DFT results

Within evGW@r2SCAN, wurtzite boron phosphide (uniaxial strain ∥ [11-20]: +2%) is found to have a calculated band gap of 1.71 eV. When unstrained BP (zinc blende, F-43m) is measured, the band gap is 2.02 eV (single crystal, 298 K, indirect, photo-emf at Au contact). Within DFT-PBEsol, ZrCo2Zn (Fm-3m) is found to have a lowest optical phonon at the zone centre (negative if imaginary) of 201.7 cm⁻¹. GaAlP2 (R-3m, no. 166) ((0001) plane strained biaxially by +2%) was studied in DFT-r2SCAN, where its energy relative to the unstrained cell equals 9.244 meV/atom and its mean in-plane stress, positive in tension equals 3.532 GPa. InGa3N4 (Cm, no. 8) was studied in DFT (LDA), where its calculated band gap equals 1.04 eV. Measurements on In0.25Ga0.75N (alloy, wurtzite, P63mc) find a band gap of 2.71 eV (film, spectroscopic ellipsometry). Within DFT-r2SCAN, SrRhSi (P4/nmm, no. 129) is found to have a density of states within about 0.2 eV of the Fermi level of 0.462 states/eV per atom. MgCdZn2S4 (Cm, no. 8) was studied in PBEsol+D3(BJ) (remark: doubtful: it includes the strain energy of another functional's geometry), where its formation energy equals -0.96 eV/atom. Within DFT-r2SCAN, silica (C2221, no. 20) (uniaxial strain ∥ [001]: +1.5%) is found to have a lowest optical phonon at the zone centre (negative if imaginary) of 43.56 cm⁻¹, a mean electronic relative permittivity of 2.135 and a long-wavelength refractive index (mean over directions) of 1.461. Experiment gives unstrained SiO2 (amorphous) an electronic permittivity of 2.15 (high-frequency dielectric constant). Experiment gives unstrained SiO2 (amorphous, fused quartz) a refractive index of 1.47 (approximate). Within DFT-HSE06, CaY3Pt4Zn2 (C2, no. 5) is found to have a calculated band gap of 0.00 eV. MgZnTe2 (P-4m2, no. 115) ((100) plane strained biaxially by +1.5%) was studied in PET-OMat-S (machine-learned potential), where its energy relative to the unstrained cell equals 3.238 meV/atom and its mean in-plane stress, positive in tension equals 1.052 GPa. Within r2SCAN+D3(BJ), Zn4InGaO7 (P63/mmc) (+2.4% biaxial strain in the (0001) plane) is found to have a mean electronic relative permittivity of 4.212 and a long-wavelength refractive index (mean over directions) of 2.052. Ta3Si (I4/mmm, no. 139) (same cell size and shape as Zr3Si) was studied in DFT-PBEsol, where its density of states within about 0.2 eV of the Fermi level equals 1.356 states/eV per atom, its mean Fermi velocity equals 2.222 10⁵ m/s, its Drude plasma energy (mean over directions) equals 3.937 eV, its Drude plasma energy (in the basal plane) equals 4.200 eV, its Drude plasma energy (along c) equals 3.350 eV and its resistivity times mean free path, ρλ (mean over directions) equals 10.03 10⁻¹⁶ Ω m². Within DFT-HSE06, Ni2Al2Ge (P-3m1, no. 164) is found to have a lowest optical phonon at the zone centre (negative if imaginary) of 130.3 cm⁻¹. Within DFT-r2SCAN, Rb2MgCl2Br2 (I4/mmm) is found to have a hole mass (harmonic mean over directions) of 1.961 m_e. tantalum phosphide (Pnma, no. 62) was studied in DFT (LDA), where its volume equals 15.4 Å³/atom. Within DFT-HSE06, Cs3Au2Br (Immm, no. 71) (external pressure of 2 GPa) is found to have a calculated smallest direct gap of 3.087 eV. Within DFT-r2SCAN, NbPt3 (P4/mmm, no. 123) is found to have a density of states within about 0.2 eV of the Fermi level of 0.759 states/eV per atom, a mean Fermi velocity of 5.718 10⁵ m/s, a Drude plasma energy (mean over directions) of 7.073 eV, a Drude plasma energy (in the basal plane) of 7.983 eV, a Drude plasma energy (along c) of 4.756 eV and a resistivity times mean free path, ρλ (mean over directions) of 6.471 10⁻¹⁶ Ω m².